ordered AlP0.5As0.5 (space group R3m, no. 160); PET-MAD-S 1.6+D3(BJ) (machine-learned potential) (remark: without LO-TO splitting); highest Γ-point phonon frequency: 421 cm^-1
Ag4KNb2S8Tl (space group Pm, no. 6); PBE0; computed VBM–CBM gap: 3.45 eV
ordered Hg0.5Zn0.5Se (space group I-42d, no. 122), at a pressure of 4.5 GPa; HISS (remark: without LO-TO splitting); highest Γ-point phonon frequency: 250 cm^-1
AuBr4Tl (space group C2/m, no. 12), (010) biaxial strain, ε = -0.75%; rVV10; volume per atom: 32.7 Å³ per atom
AgCuIn2S4 (space group I-42m, no. 121); PET-OMat-S (machine-learned potential); incompressibility: 59 GPa
monoclinic NiO4W, (001) biaxial strain, ε = +2%; hybrid DFT (HSE06) (remark: not the ground state); length of lattice vector a: 4.707 Å; unit cell dimension b: 5.785 Å; c lattice constant: 4.834 Å; crystal density: 7.733 g cm⁻³; avg. NN distance rNN: 1.868 Å; minimum distance from W to its nearest neighbors: 1.793 Å; vs lab value: NiO4W (monoclinic wolframite, P2/c): a = 4.599, b = 5.664 Å (300 K, powder XRD, on the paper's own axes)
C2Hf3N (space group P-3m1, no. 164), shear strain of +1.8% between the [0001] and [1-100] directions; DFT-PBEsol (remark: without LO-TO splitting); highest Γ-point phonon frequency: 661 cm^-1
MnSn4 (space group Fmmm, no. 69); DFT (r2SCAN); computed VBM–CBM gap: 0.00 eV
AgCl6Cs2Ir (space group Fm-3m, no. 225); hybrid DFT (HSE06); heat of formation: -1.26 eV atom⁻¹
PtZnZr (space group P-62m, no. 189); SevenNet-0 (machine-learned potential); G_VRH: 15.14 GPa; Hill Young's modulus EH: 43.81 GPa; elastic tensor component C11: 175.5 GPa; elastic tensor component C12: 151.9 GPa; elastic tensor component C13: 130.5 GPa; elastic tensor component C33: 130.9 GPa
AgCd2InS2Se2 (space group Fmm2, no. 42); DFT-PBEsol; heat of formation: -0.50 eV atom⁻¹
isoferroplatinum (FePt3), (001)-plane biaxial strain: +1.6%, cell clamped out of plane; MVS (remark: not the ground state); computed VBM–CBM gap: 0.00 eV
zinc-blende CdTe (space group F-43m), +1% uniaxial strain along [111]; rMS-RPBEl; computed VBM–CBM gap: 0.82 eV; vs lab value: unstrained CdTe (zincblende, F-43m): band gap 1.43 eV (298 K)
ordered Cd0.5Hg0.5S0.25Se0.25Te0.5 (space group Cmm2, no. 35); DFT (r2SCAN); heat of formation: -0.42 eV atom⁻¹
AuSbSn2 (space group R-3m, no. 166); DFT-PBEsol (remark: doubtful); intraband plasma energy for polarisation parallel to the basal plane: 7.583 eV
MnPd5 (space group P-62m, no. 189), shear strain of +6.75% between the [1-100] and [11-20] directions; vdW-DF2 (remark: not the ground state); density of electronic states g(E) within roughly 0.2 eV on either side of the Fermi level: 1.059 states/eV per atom; spin polarization around the Fermi energy: 12.81 %; largest atomic spin magnetic moment: 4.051 Bohr magnetons
C40 Ge2Ta (space group P6_422, no. 181); DFT (r2SCAN); volume per atom: 16.0 Å³ per atom; vs lab value: volume 15.79 Å³/atom (diffraction)
BiNaSr (space group F-43m, no. 216); hybrid DFT (HSE06); computed VBM–CBM gap: 1.40 eV
ordered Cd0.5Zn0.5SiSbP (space group C2, no. 5); DFT (LDA); volume per atom: 23.3 Å³ per atom
Al2N5Sc2Y (space group Cm, no. 8); DFT (r2SCAN); hole effective mass (harmonic mean over directions): 0.460 mₑ; max. Γ phonon freq. (computed cell): 746.1 cm^-1
ordered Zn0.5Hg0.5PbS2 (space group P-42m, no. 111); HLE16; computed VBM–CBM gap: 1.48 eV
Ag4NiRh (space group I422, no. 97); DFT-PBEsol; heat of formation: 0.32 eV atom⁻¹
HfNb3Sn2 (space group Amm2, no. 38); MACE-MPA-0 (machine-learned potential); S-wave velocity of the polycrystalline material: 2.495 km s⁻¹; Debye temperature from elastic wave velocities: 307.3 K
Ca2ThS4 (space group Cmmm), -4.5% uniaxial strain along [001]; MS-PBEl; E_strained − E_unstrained: 16.83 meV/atom; uniaxial stress (tension positive): -4.128 GPa